Ti2NbVN4 in Pmmm, -1% isotropic strain within the (001) plane by PET-OMAD-S (machine-learned potential) -> energy relative to the unstrained structure 3.049 meV/atom, ⟨σ∥⟩ (tension positive) -5.188 GPa
Sb2Se2Te in R-3m, +1% isotropic strain within the (0001) plane by PBE+D3 (remark: without LO-TO splitting) -> maximum zone-center phonon frequency (no LO-TO splitting) 186 cm-1
PbSnF4 in C2221, starting from the C2221 structure, form 1 by r2SCAN+rVV10 -> ΔHf -2.50 eV atom⁻¹
InGaSe2 in R3m by DFT-LDA -> V/N 25.8 A^3/atom
BiSb3Se2Te4, two-dimensional (2D) nanosheet, uniaxial strain εxx = -0.5%, x ∥ shortest lattice vector by HSE06@PBE -> conduction band minimum below the vacuum level 4.10 eV
Ti3AlGe2 in P63/mmc by DFT (PBE) -> calculated bandgap 0.00 eV
Fe2Co2Ni in I4mm by DFT (PBEsol) -> net spin moment 1.83 μ_B/atom
BaSrZr2O6 in Amm2, +3% isotropic strain within the (010) plane by DFT (PBE) -> unit-cell parameter a 8.658 Å, unit cell dimension b 5.831 Å, c 6.136 Å, density 5.396 g cm⁻³, average nearest-neighbor distance ⟨dNN⟩ 2.231 Å, shortest O–X distance (X in the first shell) 2.069 Å
Cr3Fe3Ir2 in P-6m2 by r2SCAN+rVV10 -> calculated bandgap 0.00 eV
TiPSe3, two-dimensional (2D) nanosheet, lattice fixed to that of TiPS3 by DFT (PBEsol) (remark: doubtful) -> electronic density of states at the Fermi level N(EF) 0.573 states/eV per atom, spin polarization near the Fermi level -10.06 %, maximum site-projected spin moment 0.466 Bohr magnetons
AlTiNbO6 in P42nm by MACE-MPA-0 (machine-learned potential) -> V/N 10.7 A^3/atom
HfWN2 in P-6m2 by PET-OMAD-S (machine-learned potential) -> K0 291 GPa
Ca3Ag3AsP2 in P-62c by PET-OMat-S (machine-learned potential) -> ΔHf -0.76 eV atom⁻¹
HgMn2SeTe2 in P3m1 by DFT (PBEsol) (remark: not the ground state) -> V/N 29.6 A^3/atom
tetragonal MgF2, -4.5% strain applied along the [100] axis by SevenNet-0 (machine-learned potential) -> V/N 11.1 A^3/atom; vs expt.: unstrained MgF2 (P42/mnm): volume = 10.87 Å³/atom (diffraction)
anti-Ruddlesden–Popper Ca4As2O by DFT (PBEsol) -> hole effective mass mh* harmonically averaged over directions 0.326 m_0
Hg2ZnTe3 in Imm2 by Stillinger-Weber (force field) -> K0 45 GPa
Sr2GaVO6 in Fm-3m by rSCAN -> average electron effective mass 1.66 m_0
In2Ga5AlN8 in P3m1 by PW91 -> average electron effective mass 0.13 m_0
CaCuP in P63/mmc, +0.75% isotropic strain within the (0001) plane by DFT (PBEsol) -> V/N 18.1 A^3/atom
Mo2SSe2Te in Pm, -3% strain applied along the [010] axis by r2SCAN+D3(BJ) -> V/N 20.6 A^3/atom
In4GaAsSb4 in R3m by DFT-LDA -> electronic density of states near the Fermi level (within about 0.2 eV) 0.050 states/eV per atom
YMnC in P4/nmm by PET-OMat-S (machine-learned potential) (remark: without LO-TO splitting) -> maximum zone-center phonon frequency (no LO-TO splitting) 527 cm-1
zinc-blende GaP in F-43m by GFN1-xTB (tight binding) -> modulus of rigidity (Hill average) 39.45 GPa, Young's modulus (Voigt–Reuss–Hill average) 99.34 GPa, C11 105.6 GPa, C12 50.26 GPa, C44 50.07 GPa, Hill-averaged Poisson ratio 0.259; vs expt.: shear modulus = 58 GPa (zincblende, isotropic polycrystal average), Young's modulus = 139 GPa (polycrystal, 298 K), C11 = 140.5 GPa (298 K), C12 = 62.5 GPa (cubic, single crystal), C44 = 71.43 GPa, Poisson's ratio = 0.31 (single crystal)
Ba2BiNbO6 in P4/mmm, at a pressure of 7.5 GPa by HSE03 -> calculated bandgap 0.00 eV; vs expt.: Ba2BiNbO6 (double perovskite, R-3): band gap = 2.8 eV (film, 300 K, UV-vis-NIR absorption)
Nb2CoCuSn2 in P3m1, +3% strain applied along the [1-100] axis by PET-OMat-S (machine-learned potential) -> V/N 17.3 A^3/atom
MoSe2, two-dimensional (2D) nanosheet, lattice fixed to that of NbSe2 by DFT (PBEsol) -> ionization potential (IP) 5.42 eV
BiSb5Te6 in P3m1 by PBEsol0 (remark: doubtful: the step to a band edge, which was taken from another method's bands, may not hold here) -> calculated lowest direct band-gap energy E_dir 0.638 eV
Sn3SiO8 in C2/m by DFT (PBE) -> unit-cell parameter a 9.237 Å, unit cell dimension b 6.210 Å, c 4.720 Å, density 6.283 g cm⁻³, average nearest-neighbor distance ⟨dNN⟩ 1.921 Å, β (conventional cell) 90.11 degrees
MnPtSe2 in P-3m1 by DFT (PBE) -> ΔHf -0.19 eV atom⁻¹
V4NiSn in P4/mcc by DFT (PBE) -> unit-cell parameter a 5.886 Å, c 5.184 Å
InBNBi in Cm, on the lattice of InBNSb by PBE+D3(BJ) -> average nearest-neighbor distance ⟨dNN⟩ 1.803 Å, avg. NN distance at the Bi site (2 neighbors) 2.402 Å